{"formula": "Na2Cd3Te4", "sg": "P-43m", "case": "at 1 GPa", "xc": "HSE06@PBE", "calculated lowest direct band-gap energy E_dir [eV]": 1.754}
{"formula": "NaNbO3", "sg": "Pm-3m", "xc": "PBE0@PBE", "calculated lowest direct band-gap energy E_dir [eV]": 4.954, "measured": "NaNbO3 (Pbcm): smallest direct gap = 4.45 eV (295 K, spectroscopic ellipsometry)"}
{"formula": "BN", "sg": "Fmm2, no. 42", "case": "-1.2% uniaxial deformation along [100]", "xc": "HSE06 hybrid DFT", "calculated lowest direct band-gap energy E_dir [eV]": 5.949, "measured": "BN (hexagonal (layered), P63/mmc): smallest direct gap = 6.42 eV (film, 300 K, photocurrent excitation spectroscopy)"}
{"formula": "BeLa2Sb2S", "sg": "P-6m2", "case": "on the lattice of BeLa2Sb2Se", "xc": "HSE06 hybrid DFT", "calculated lowest direct band-gap energy E_dir [eV]": 1.268}
{"formula": "TiHf3O8", "sg": "P-43m, no. 215", "xc": "PBE0", "calculated lowest direct band-gap energy E_dir [eV]": 6.022}
{"formula": "cubic SnRbI3", "xc": "GW (G0W0 from PBE)", "calculated lowest direct band-gap energy E_dir [eV]": 0.755}
{"formula": "Al2ScYN4", "sg": "P2/m, no. 10", "case": "-0.5% biaxial strain parallel to (001)", "xc": "DFT-LDA", "calculated lowest direct band-gap energy E_dir [eV]": 0.482}
{"formula": "AlInN2", "sg": "Pmn2_1, no. 31", "xc": "HSE06 hybrid DFT", "calculated lowest direct band-gap energy E_dir [eV]": 2.066, "measured": "Al0.5In0.5N (alloy, wurtzite, P63mc): optical gap = 2.56 eV (film, sputtered on sapphire, degenerate n-type 10^20-10^21 cm-3, Burstein-Moss shifted)"}
{"formula": "LiC", "sg": "Immm, no. 71", "xc": "HSEsol", "calculated lowest direct band-gap energy E_dir [eV]": 4.681}
{"formula": "pyrite-type SnO2", "case": "+2% biaxial strain in (111), no Poisson relaxation", "xc": "DFT (PBE)", "calculated lowest direct band-gap energy E_dir [eV]": 0.252, "measured": "unstrained SnO2 (tetragonal, P42/mnm): band gap = 3.6 eV"}
{"formula": "Bi2Se2Te", "case": "two-dimensional (2D) nanosheet, -1.5% equibiaxial in-plane strain", "xc": "HSE06@PBE", "calculated lowest direct band-gap energy E_dir [eV]": 1.786}
{"formula": "BaBrI", "sg": "F-43m, no. 216", "case": "same cell size and shape as BaClI", "xc": "HSE06@PBE", "calculated lowest direct band-gap energy E_dir [eV]": 5.064, "measured": "unstrained BaBrI (Pnma): band gap = 5.58 eV (measured exciton peak)"}
{"formula": "Ga6InAlAs8", "sg": "I-42m, no. 121", "case": "+0.5% uniaxial deformation along [100]", "xc": "DFT-LDA", "calculated lowest direct band-gap energy E_dir [eV]": 0.500}
{"formula": "AlGa3SbPAs2", "sg": "Pm, no. 6", "case": "+1.5% biaxial strain parallel to (001)", "xc": "PBE0@PBE", "calculated lowest direct band-gap energy E_dir [eV]": 1.825}
{"formula": "ZrTiSn2S4Se4", "sg": "P3m1", "xc": "rev-vdW-DF2", "calculated lowest direct band-gap energy E_dir [eV]": 0.191}
{"formula": "Ba3Si6N2O12", "sg": "P-3", "case": "+2% uniaxial strain along [1-100]", "xc": "GLLB-SC", "calculated lowest direct band-gap energy E_dir [eV]": 8.402}